Calculated properties

When Si₆Ge₅C [Cm] (under +1.8% shear between [001] and [010]) is calculated with GFN1-xTB (tight binding), the energy relative to the unstrained cell is 1.033 meV/atom and the shear stress is 0.895 GPa.
We ran DFT-PBEsol on Mo₂W₃Si₁₀ [C2/m] (+0.5% strain applied along the [001] axis) and found that its lattice constant a is 8.444 Å, its lattice constant b is 3.195 Å, its lattice constant c is 15.08 Å, its density is 8.471 g/cm³, its mean distance to the nearest neighbour is 2.590 Å and its shortest distance from Si to its first shell of neighbours is 2.579 Å.
We ran DFT-PBE on B5N2P3 [Imm2] and found that its volume is 9.3 Å³/atom.
We ran rev-vdW-DF2 on In₂Cu [Cmmm] and found that its density of states within about 0.2 eV of the Fermi level is 0.346 states/eV per atom.
When Cu₃ScSe₃ [R3̄] (+3% equibiaxial strain in (0001), other strain components zero) is calculated with PBE0, the calculated band gap is 2.55 eV.
When Mg₂Br₃I [P6̄m2] is calculated with PET-MAD-S 1.6 (machine-learned potential), the volume is 33.0 Å³/atom.
We ran vdW-DF-C09 on WSTe [Pm] and found that its calculated band gap is 0.67 eV.
We ran SevenNet-0 (machine-learned potential) on PtTiRb₄Br₁₂ [P3̄m1] and found that its volume is 36.2 Å³/atom.
We ran DFT-PBEsol on Li₂O [Fm3̄m] (+3.6% equibiaxial strain in (001), other strain components zero) and found that its calculated band gap is 4.65 eV. Experiment gives unstrained Li2O (Fm-3m) a band gap of 8.0 eV.
We ran DFT (LDA) on SnPbAs₂ [R3m] (fixed PbGeAs₂ cell) and found that its density of states within about 0.2 eV of the Fermi level is 0.183 states/eV per atom and its mean Fermi velocity is 3.962 10⁵ m/s.
When NbAlO₄ [P4̄m2] (at 10 gigapascals) is calculated with CHGNet 0.3.0+D3(BJ) (machine-learned potential), the volume is 9.5 Å³/atom.
When Ni₄Co₂Fe [R3̄m] is calculated with DFT-PBE, the volume is 11.0 Å³/atom.
We ran DFT-PBEsol on ZrPbSr₂O₆ [Fm3̄m] (at 2.5 gigapascals) (remark: without LO-TO splitting) and found that its highest zone-center phonon frequency is 819 cm-1.
When zinc-blende SiGe (ε_biax = -0.75% in the (001) plane) is calculated with DFT-PBEsol (remark: without LO-TO splitting), the highest zone-center phonon frequency is 412 cm-1. Experimentally, Si0.5Ge0.5 (diamond-type random alloy, Fd-3m) has a highest zone-centre phonon of 490 cm⁻¹ (film, 300 K, Raman scattering).
When AlGaScN₃ [Imm2] is calculated with DFT-PBE, the lattice constant a is 3.027 Å, the lattice constant b is 4.387 Å, the lattice constant c is 9.039 Å, the density is 5.082 g/cm³, the mean distance to the nearest neighbour is 2.085 Å and the shortest distance from Ga to its first shell of neighbours is 2.070 Å.
We ran rev-vdW-DF2 on PtHfSe₄ [P2/m] (+3% equibiaxial strain in (100), other strain components zero) and found that its energy relative to the unstrained cell is 16.75 meV/atom and its mean in-plane stress, positive in tension is 3.573 GPa.
We ran DFT-PBE on CoFe [C2/m] and found that its density of states within about 0.2 eV of the Fermi level is 0.735 states/eV per atom, its spin polarisation near the Fermi level is -59.10 % and its largest spin moment on one atom is 2.697 μB. Measurements on CoFe (ordered CsCl type, Pm-3m) find an ordered moment of 3.05 μB (for Fe, approximate).
We ran DFT-PBEsol on CuCo [P6̄m2] (ε_biax = -1.6% in the (112̄0) plane) and found that its lattice constant a is 2.440 Å, its lattice constant c is 4.103 Å, its density is 9.466 g/cm³, its mean distance to the nearest neighbour is 2.440 Å, its shortest distance from Cu to its first shell of neighbours is 2.440 Å and its longest distance from Cu to its first shell of neighbours is 2.506 Å.
When Ba2Sr2MoRuO8 [Amm2] (+2% biaxial strain in the (001) plane) is calculated with SevenNet-l3i5 (machine-learned potential), the energy relative to the unstrained cell is 7.786 meV/atom and the mean in-plane stress, positive in tension is 3.809 GPa.
When KMgScN2 [P-4m2] is calculated with DFT-PBEsol, the static dielectric constant is 12.4.
When Sn₃N₄ [I4̄3d] is calculated with DFT-PBEsol, the Poisson's ratio (Hill average) is 0.279 and the Vickers hardness (empirical estimate) is 5.964 GPa. As measured, Sn3N4 (γ, spinel, Fd-3m) has a Vickers hardness of 11 GPa.
When MgHg2Zn3Se6 [P31m] is calculated with hybrid DFT (HSE06), the calculated smallest direct gap is 1.704 eV.
When SnZrPb₂Se₆ [Cm] is calculated with LAK, the calculated smallest direct gap is 1.419 eV.
When Hg₂Cd₃S₃Se₂ [R3m] (ε_biax = -1.5% in the (0001) plane) is calculated with Stillinger-Weber (force field), the lowest optical phonon at the zone centre (negative if imaginary) is 35.28 cm⁻¹.